HSE06 run on BiIn3Rh6S4 (space group C2/c), ISPIN = 1 finished: E_f = -0.70 eV per atom
HSE06 run on SnAlLiSiN4 (space group I-4) finished: calculated minimum direct band gap = 3.80 eV
r2SCAN+U run on Co2(SeO3)F2 (space group Pnma) finished: shear modulus = 43 GPa, elastic modulus = 109 GPa
r2SCAN run on Os4Ho5Ge10 (space group P4/mbm) (remark: 4f moments left out) finished: magnetic moment per atom = 0.00 μB per atom
r2SCAN run on BiRh2Te3 (space group Pm) finished: magnetic moment per atom = 0.00 μB per atom
r2SCAN+rVV10 run on Mg5InAl9Te20 (space group I-4), (110) surface (remark: may be polar) finished: surface energy σ = 0.60 J m⁻²
the study of adsorption in HSE06 (starting from r2SCAN's structures) run on (010) TiMnN2 surface (space group Pna21), slab: large finished: HSE06-calculated hydrogen adsorption energy ΔE_H = -0.77 eV
r2SCAN run on Al4Zr2C5 (space group R-3m) finished: mean atomic volume = 12.0 Å³/atom [observed: Al4Zr2C5 (R3m): volume = 11.86 Å³/atom (diffraction)]
r2SCAN run on NaV2O5 (space group C2/m) finished: E_f = -2.56 eV per atom
the study of doping limits (r2SCAN+rVV10, against HSE06's band edges) run on Al8In10ZnSiP20 (space group P1) finished: p-type doping limit above the VBM = 0.80 eV, n-type doping limit (E_CBM − E_F) = 0.77 eV, min(n-type doping limit below CBM, p-type doping limit above VBM) = 0.77 eV
r2SCAN+rVV10 run on BN2S2OF7 (space group P21/m) finished: calculated density = 2.52 g/cm3, E_hull (compound itself excluded from the hull) = 255 meV per atom, cohesive energy = 3.94 eV per atom
r2SCAN run on (010) Zn4PS2Br surface (space group Pc) finished: E_vac − E_VBM = 5.89 eV